Simulation summary

Compound, Space group, Case, Functional, Remark, Result, expt.
Mg3Cu4Al, "P4/mmm, No. 123", -, r²SCAN+D3(BJ)-ATM+SOC, -, formation energy from the elements -0.12 eV atom⁻¹, -
RbSrTlCl6, "P312, No. 149", -, LDA, doubtful: it includes the strain energy of another functional's geometry, formation energy from the elements -1.74 eV atom⁻¹, -
RbLiWO4, I-4, -3.6% uniaxial strain along [001], PBEsol, without LO-TO splitting, maximum zone-center phonon frequency (no LO-TO splitting) 944 1/cm, -
AgGaSeTe, "Cc, No. 9", at 6 GPa, HSE06, -, volume per atom 25.3 Å³/atom, -
ordered PtS0.25Se1.75, "P3m1, No. 156", -, r²SCAN+D3(BJ), -, density of states within about 0.4 eV of the Fermi energy 0.186 states/eV per atom, -
ordered In0.4Ga0.4Al0.2N, "I-4m2, No. 119", -, PET-OMat-S (machine-learned potential), without LO-TO splitting, maximum zone-center phonon frequency (no LO-TO splitting) 678 1/cm, -
Cr3Pd2, "Fmmm, No. 69", -, r2SCAN, -, volume per atom 12.9 Å³/atom, -
Cu3Y2AlO6, "C2/m, No. 12", -, PBEsol, -, formation energy from the elements -2.29 eV atom⁻¹, -
PdPtAuCu2, Cm, at 10 GPa, HSE06, -, volume per atom 13.7 Å³/atom, -
ordered TlOCl0.5Br0.5, "Pmm2, No. 25", -, HSE06+D3(BJ), -, calculated E_gap 1.69 eV, -
ordered Hf0.5Zr1.5Ag, "P4mm, No. 99", -, PBEsol, -, volume per atom 20.4 Å³/atom, -
K4InI3Br2, C2/m, -, HLE16, -, average electronic part of the relative permittivity 2.612; n_∞ (orientational average) 1.616, -
hafnium diantimonide (HfSb2), "P4/nmm, No. 129", -, vdW-DF-cx, -, volume per atom 23.8 Å³/atom, HfSb2 (Pnnm): volume = 24.00 Å³/atom (diffraction)
TaRhPb, "F-43m, No. 216", -, LDA, -, frequency of the lowest Γ-point optical mode (negative values denote imaginary frequencies) 141.2 1/cm, -
Cs4AuHCl2, "P2/m, No. 10", -, DD-RSH-CAM, -, calculated min. direct gap 4.954 eV, -
Sc2TiRu3Si3, "Amm2, No. 38", -, AM05, -, calculated E_gap 0.00 eV, -
Si3C, "Pmn2_1, No. 31", "-1.5% biaxial strain in the (100) plane, other dimensions held", PBEsol, -, density of states within about 0.2 eV of the Fermi energy 0.121 states/eV per atom; strain energy 7.316 meV per atom; half-trace of the in-plane stress tensor (compression negative) -5.631 GPa, -
CuAgHgSnS4, I-4, +0.75% biaxial strain in the (001) plane, PET-MAD-S 1.6 (machine-learned potential), -, volume per atom 23.0 Å³/atom, -
LiAgSc2Se3Te, "P1, No. 1", -, PBEsol, -, frequency of the lowest Γ-point optical mode (negative values denote imaginary frequencies) 31.37 1/cm; average electronic part of the relative permittivity 6.750; n_∞ (orientational average) 2.598, -
ScNaTe2, "R3m, No. 160", on the lattice of ScAgTe2, mBEEF, -, calculated min. direct gap 1.935 eV, -
RbKAuSb, "Ama2, No. 40", -, PBEsol, -, formation energy from the elements -0.46 eV atom⁻¹, -
gallium(III) arsenate (GaAsO4), "I-4, No. 82", -, SevenNet-0 (machine-learned potential), -, isotropic shear modulus μ (Hill approximation) 14.65 GPa; Young's modulus (Voigt–Reuss–Hill average) 35.92 GPa; C11 44.24 GPa; C12 -3.83 GPa; C13 21.23 GPa; C33 46.01 GPa, -
Sr2SCl2, P-3m1, -, r²SCAN+D3(BJ), doubtful: it relaxed to a cell whose proportions differ from the given one's by over 8%, effective mass of electrons 0.58 m₀, -
AlB3P2Sb2, "Cmm2, No. 35", at 6 GPa, PBEsol, without LO-TO splitting, maximum zone-center phonon frequency (no LO-TO splitting) 656 1/cm, -
RhCu2Al, "P4/mmm, No. 123", -, HSE06, -, density of states within about 0.2 eV of the Fermi energy 0.180 states/eV per atom; average v_F 8.387 10⁵ m/s, -
B4CO4, "I-4, No. 82", -, PBEsol, without LO-TO splitting, maximum zone-center phonon frequency (no LO-TO splitting) 1160 1/cm, -
ordered Sn0.4Si0.1Ge0.5, "Imm2, No. 44", -1% biaxial strain in the (010) plane, PBEsol, -, density of states within about 0.2 eV of the Fermi energy 0.091 states/eV per atom; strain energy 1.685 meV per atom; half-trace of the in-plane stress tensor (compression negative) -1.019 GPa, -
ordered CaZn0.75Hg0.25As, "P1, No. 1", -, r2SCAN, -, unit cell dimension a 5.492 angstrom; length of lattice vector b 7.879 angstrom; unit-cell parameter c 7.888 angstrom; crystal density 5.054 g cm⁻³; mean nearest-neighbour distance 2.687 angstrom, -
ordered Ta0.75Nb0.25SbO, "P1, No. 1", -, r2SCAN, -, volume per atom 17.9 Å³/atom, -
ordered Hf2.5Ti0.5Sn, "I4/mmm, No. 139", -, PET-OMat-S (machine-learned potential), -, compression modulus 105 GPa, -
ScCu2Ga4, "R-3m, No. 166", -, r2SCAN, -, density of states within about 0.2 eV of the Fermi energy 0.263 states/eV per atom, -
WTaRu6, "P-6m2, No. 187", -, PBEsol, -, calculated E_gap 0.00 eV, -